Calculated properties

[revPBE] wurtzite ZnS (space group P63mc): elastic stiffness constant C33 = 126 GPa, elastic stiffness constant C44 = 27.1 GPa, elastic stiffness constant C66 = 31.2 GPa [observed: C33 = 140 GPa (single crystal, ultrasonic), C44 = 28.6 GPa, C66 = 32.4 GPa]
[optB88-vdW] shandite-type Sn₂Co₃S₂: m_spin(Co) = 0.35 Bohr magnetons [observed: ordered moment = 0.32 μB (rhombohedral shandite-type, kagome Co layers, single crystal, for Co, 2 K, bulk magnetization)]
[RPBE] monoclinic In₂Li₂GeSe₆ (space group Cc): computed energy band gap = 1.32 eV [observed: band gap = 2.3 eV]
[RPBE] tetragonal MnNa₂Ge₂Se₆ (space group I4/mcm): m_spin(Mn) = 4.22 Bohr magnetons
[B3LYP] YCrO4 (space group I41/amd): computed energy band gap = 2.39 eV
[r2SCAN+D3] orthorhombic Lu₇CsSe₁₁ (space group Cmce): formation energy = -2.09 eV per atom
[BEEF-vdW] perovskite ScSmO₃: average volume per atom = 13.0 A^3/atom [observed: volume = 12.70 Å³/atom (diffraction)]
[rev-vdW-DF2] inverse Heusler CoFe₂Si (space group F4̄3m): formation energy = -0.35 eV per atom
[r2SCAN] Sr-åkermanite (Sr2MgSi2O7) (space group P-421m): cell length a = 8.010 Å [observed: a = 8.01, c = 5.164 Å (powder X-ray diffraction)]
[optB88-vdW] Ruddlesden-Popper Sr2TiO4 (space group I4/mmm): formation energy = -3.38 eV per atom [observed: formation enthalpy = -2288 kJ/mol (298 K, Kubaschewski's thermochemical tables)]
[HSEsol] Cs2AgBiBr6 (space group Fm-3m): maximum phonon frequency at Γ with the non-analytical term correction = 181 1/cm
[RPBE] EuGa2Se4 (space group Fddd): m_spin(Eu) = 6.90 Bohr magnetons
[revTPSS] HoB2 (space group P6/mmm): average volume per atom = 11.7 A^3/atom [observed: volume = 11.85 Å³/atom (diffraction)]
[r2SCAN+rVV10] β-AlK₃F₆ (space group I4/m): computed lowest direct bandgap = 7.62 eV
[B3LYP] cadmoindite (In₂CdS₄): static relative permittivity = 13.8 [observed: static permittivity = 17]
[BEEF-vdW] B2 MgAg (space group Pm-3m): modulus of elasticity in shear (isotropic) = 26.2 GPa, aggregate Young's modulus = 68.5 GPa, Poisson's ratio of a randomly oriented polycrystal = 0.305, elastic stiffness constant C11 = 75.0 GPa, elastic stiffness constant C12 = 50.5 GPa, elastic stiffness constant C13 = 50.5 GPa [observed: C11 = 85 GPa, C12 = 56 GPa (B2, single crystal, 298 K)]